Formula  Space group  Case  Functional  Result  measured
triclinic Ca₄SnN₄  P1̄, #2  -  r2SCAN+rVV10  formation enthalpy -0.95 eV/atom  -
cubic Ga₄PAs₃  P4̄3m, #215  -  PET-MAD-S 1.6 (machine-learned potential)  direction-averaged lattice contribution to the thermal conductivity at 300 K 31.08 W/m-K; lattice thermal conductivity (κxx + κyy + κzz)/3 at 300 K with one isotope per element 31.69 W/m-K  -
tetragonal BaAu₂BAs  I4mm, #107  fixed BaIr₂BAs cell  r2SCAN-L  density of states within about 0.2 eV of the Fermi energy 0.488 states/eV per atom  -
trigonal YScZn₂Ga₂  P3̄m1, #164  -  PBEsol  formation enthalpy -0.60 eV/atom  -
trigonal In₂GaAlP₄  P3m1, #156  at 2 GPa  HSE06  a 3.974 Å; c 13.13 Å; theoretical density 4.162 g/cc; average nearest-neighbor distance 2.412 Å; shortest Ga–X distance (X in the first shell) 2.367 Å; longest Ga bond length in the first coordination shell 2.411 Å  -
rhombohedral Ga₃Al₂AsSb₄  R3m, #160  -2.4% uniaxial deformation along [0001]  rev-vdW-DF2  density of states within about 0.2 eV of the Fermi energy 0.053 states/eV per atom  -
tetragonal Au₂BrI  P4̄2₁m, #113  at 1 GPa  DSH  calculated smallest direct gap 2.887 eV  -
orthorhombic KLiTe  Pnma, #62  -  LDA  atomic volume 26.8 Å³/atom  KLiTe (P4/nmm): volume 30.12 Å³/atom (diffraction)
LiO  P-6m2  at 8 GPa  PET-OMAD-S (machine-learned potential)  direction-averaged lattice contribution to the thermal conductivity at 300 K 10.30 W/m-K; 300 K lattice thermal conductivity (LTC) transverse to the c axis 8.802 W/m-K; κL along the c axis at 300 K 13.30 W/m-K; lattice thermal conductivity (κxx + κyy + κzz)/3 at 300 K with one isotope per element 10.38 W/m-K  -
rhombohedral MgAcSiBr  R3̄m, #166  -  RS-DDH  calculated band gap Eg 1.57 eV  -
rhombohedral Hg₅Se₂Te₃  R3m, #160  +0.75% uniaxial deformation along [11̄00]  r2SCAN  mean lateral strain ε_lat -0.277 %  -
monoclinic Sc₄Se₃STe₂  C2, #5  under biaxial strain of -1% in the (010) plane  HSE06  calculated smallest direct gap 1.953 eV; strain energy per atom 2.124 meV/atom; ⟨σ∥⟩ (tension positive) -1.303 GPa  -